Computed values

9R-CsNiF$_{3}$; r²SCAN+U; dν/dP of the highest-wavenumber mode 14.0 cm-1/GPa; γ$_{i}$ of the highest-frequency mode 1.50; lowest mode Grüneisen parameter γ$_{i}$, excluding modes below 50 cm-1 0.04; incompressibility 50 GPa
GaCrSbO$_{6}$ in P4$_{2}$nm; r²SCAN+U; one-dimensional r.m.s. amplitude of vibration of gallium atoms at 0 K 0.036 Å; one-dimensional r.m.s. amplitude of vibration of chromium atoms at 0 K 0.035 Å; one-dimensional r.m.s. amplitude of vibration of antimony atoms at 0 K 0.028 Å; one-dimensional r.m.s. amplitude of vibration of oxygen atoms at 0 K 0.052 Å
CsGaS$_{2}$-mC16 in C2/c; r²SCAN+rVV10; square root of the a-axis mean-square displacement of Cs at 298 K 0.175 Å; r.m.s. amplitude of vibration of cesium parallel to the b axis at 298 K 0.157 Å; √⟨u_c²⟩ of Cs at 298 K 0.176 Å; square root of the a-axis mean-square displacement of Ga at 298 K 0.133 Å; r.m.s. amplitude of vibration of gallium parallel to the b axis at 298 K 0.143 Å; √⟨u_c²⟩ of Ga at 298 K 0.102 Å
bismuth cobalt aluminum oxide Bi$_{2}$CoAlO$_{6}$ in R3; r²SCAN+U; longitudinal e$_{max}$ 4.98 C m⁻²; piezoelectric coefficient d$_{33}$ maximized over crystal orientation 30.7 pC/N; highest piezoelectric d constant for shear deformation 57.0 pC/N; absolute hydrostatic piezoelectric constant d$_{h}$ 21.0 pC/N; maximum g$_{33}$ over all directions 56.5 mV m/N; maximum k_t² 24.1 %
NaTbP2S6 in P-1; DFT (r2SCAN) (remark: 4f levels left out); energy above the convex hull 0.0 meV per atom; mass density 3.18 g/cm3
Bi$_{2}$InS$_{4}$F in C2/m, mobile holes (h⁺); r²SCAN+SOC; Seebeck coefficient (1e+18 cm⁻³ doping, 900 K) 806 uV/K; Seebeck coefficient (1e+19 cm⁻³ doping, 900 K) 608 uV/K; Seebeck coefficient (1e+20 cm⁻³ doping, 900 K) 410 uV/K; Seebeck coefficient (1e+21 cm⁻³ doping, 900 K) 218 uV/K
lithium tantalum oxide Li$_{3}$TaO$_{4}$ in P2/c, n-type conduction; r²SCAN+SOC; (PF/τ)_max (300 K) 14 ×10¹⁰ W/(m K² s); (PF/τ)_max (600 K) 28 ×10¹⁰ W/(m K² s); (PF/τ)_max (900 K) 32 ×10¹⁰ W/(m K² s)
Ca5Si2N6 in C2/c, electrons; r²SCAN+SOC; maximum power factor divided by relaxation time at 300 K with a Seebeck coefficient magnitude of at least 100 μV/K 3.3 ×10¹⁰ W/(m K² s)
β-InSe in P63/mmc; r²SCAN+SOC (remark: The undoped crystal's own electrons and holes change the coefficient by 10 μV/K or more up to 10¹⁸ per cm³ at 900 K, and the second set's often at heavier doping and lower temperature too. Those values hang on the gap, and on giving electrons and holes the same relaxation time. r2SCAN usually makes a gap too narrow. HSE06 gives these bands a gap of 1.18 eV); intrinsic thermopower at 600 K with a scattering rate proportional to the density of states -712 uV/K; intrinsic thermopower at 900 K with a scattering rate proportional to the density of states -484 uV/K
AgZn$_{2}$BO$_{4}$ in I$\bar{4}$2m; DFT (r2SCAN); minimum boron–oxygen bond distance d$_{min}$ 1.49 Å; minimum zinc–oxygen bond distance d$_{min}$ 1.99 Å; minimum silver–oxygen bond distance d$_{min}$ 2.33 Å
strontium magnesium zinc fluoride SrMgZn$_{2}$F$_{8}$ in Cmmm; DFT (r2SCAN) (remark: has imaginary modes); ε$_{∞}$ 2.19; refractive index (RI) 1.48; birefringence δ 0.044; reflectance R (hν < E$_{g}$) 0.038; high-frequency polarizability α$_{∞}$ 10.6 Å³ per formula unit; frequency of the highest polar LO mode 571 cm^-1
sodium sulfide NaS$_{2}$ in I$\bar{4}$2d; DFT (r2SCAN) (remark: without LO-TO splitting); highest Γ-point phonon frequency 472 cm^-1 [measured: highest zone-centre phonon = 482 cm⁻¹ (powder, Raman)]
Sc$_{2}$SiO$_{4}$(CO$_{3}$) in P$\bar{1}$, mobile holes (h⁺); r²SCAN+SOC (remark: The holes are so heavy that they may hop rather than move in bands, which the calculation assumes); Seebeck coefficient (1e+18 cm⁻³ doping, 300 K) 735 uV/K; Seebeck coefficient (1e+19 cm⁻³ doping, 300 K) 537 uV/K; Seebeck coefficient (1e+20 cm⁻³ doping, 300 K) 340 uV/K; Seebeck coefficient (1e+21 cm⁻³ doping, 300 K) 152 uV/K
magnesium vanadium oxide MgV$_{2}$O$_{4}$ in C2/c; r²SCAN+U (remark: without LO-TO splitting); highest Γ-point phonon frequency 684 cm^-1
Ca2VO3 in P-3m1, at 300 K; r²SCAN+U; lattice component of thermal conductivity (κ$_{l}$) 26 W/m-K; lattice contribution to thermal conductivity in the isotopically pure limit 27 W/m-K; phonon thermal conductivity κ$_{ph}$ in grains of size 100 nm 16 W/m-K; lattice contribution to the thermal diffusivity 9.4 mm²/s; volumetric specific heat at constant volume 2.76 MJ/(m³ K); heat-capacity-weighted anharmonic phonon linewidth as a percentage of frequency 0.84
CaAg$_{2}$GeS$_{4}$ in I222; DFT (r2SCAN); powder SHG coefficient 5.04 pm/V; maximum SHG coefficient d for parallel pump and harmonic polarizations 6.89 pm/V; nonlinear optical Miller delta δ$_{M}$ 0.034 pm/V
Ba4SbPO in I4mm; r²SCAN and r²SCAN+rVV10 (remark: signs depend on the cell's orientation); linear EO (Pockels) coefficient r$_{33}$ -5.45 pm/V; linear EO (Pockels) coefficient r$_{51}$ 4.79 pm/V; linear EO (Pockels) coefficient r$_{13}$ 3.37 pm/V
ordered W$_{0.5}$Mo$_{0.5}$Te$_{1.5}$Se$_{0.5}$ in P3m1, at a temperature of 600 K; r²SCAN+rVV10; median mean free path (MFP) of heat-conducting phonons 56 nm; median speed of heat-carrying phonons 2.2 km s⁻¹; median relaxation time of heat-carrying phonons 23 ps
MnVF5 in C2/c; r²SCAN+U; percentage lattice strain Δa/a at 1% volume dilatation 0.30; Δb/b (%) per 1% ΔV/V 0.35; axial strain ε$_{c}$ (%) at a volume strain of 1% 0.36
PbHfS3 in Pnma, electrons; r²SCAN+SOC; Seebeck coefficient (1e+18 cm⁻³ doping, 600 K) -665 uV/K; Seebeck coefficient (1e+19 cm⁻³ doping, 600 K) -467 uV/K; Seebeck coefficient (1e+20 cm⁻³ doping, 600 K) -273 uV/K; Seebeck coefficient (1e+21 cm⁻³ doping, 600 K) -98 uV/K
WMo$_{2}$Te$_{2}$Se$_{4}$ in P3m1, mobile holes (h⁺); r²SCAN+SOC (remark: The undoped crystal's own electrons and holes change the coefficient by 10 μV/K or more up to 10¹⁹ per cm³ at 600 K and up to 10²⁰ at 900 K, and the second set's often at heavier doping and lower temperature too. Those values, of which some even have their sign reversed, hang on the gap, and on giving electrons and holes the same relaxation time. r2SCAN usually makes a gap too narrow. HSE06 gives these bands a gap of 0.69 eV); Seebeck coefficient (1e+18 cm⁻³ doping, 300 K) 600 uV/K; Seebeck coefficient (1e+19 cm⁻³ doping, 300 K) 403 uV/K; Seebeck coefficient (1e+20 cm⁻³ doping, 300 K) 210 uV/K; Seebeck coefficient (1e+21 cm⁻³ doping, 300 K) 40 uV/K
barium ruthenium oxide BaRu$_{2}$O$_{6}$ in P$\bar{3}$1m, at a temperature of 300 K; DFT (r2SCAN); κ$_{L}$ along a 7.8 W/m-K; lattice thermal conductivity along [010] 7.8 W/m-K; lattice thermal conductivity along the c axis 3.2 W/m-K
AgBiS2 in R-3m, holes; HSE06+SOC; Seebeck coefficient (1e+18 cm⁻³ doping, 900 K) 246 uV/K; Seebeck coefficient (1e+19 cm⁻³ doping, 900 K) 491 uV/K; Seebeck coefficient (1e+20 cm⁻³ doping, 900 K) 343 uV/K; Seebeck coefficient (1e+21 cm⁻³ doping, 900 K) 160 uV/K
MgBe2As2 in P-3m1; r²SCAN+SOC (remark: The undoped crystal's own electrons and holes change the coefficient by 10 μV/K or more up to 10¹⁸ per cm³ at 900 K, and the second set's often at heavier doping and lower temperature too. Those values hang on the gap, and on giving electrons and holes the same relaxation time. r2SCAN usually makes a gap too narrow. HSE06 gives these bands a gap of 0.84 eV); equilibrium electron-hole pair density of the undoped crystal at 600 K 1.9e+16 cm⁻³; equilibrium electron-hole pair density of the undoped crystal at 900 K 4.3e+17 cm⁻³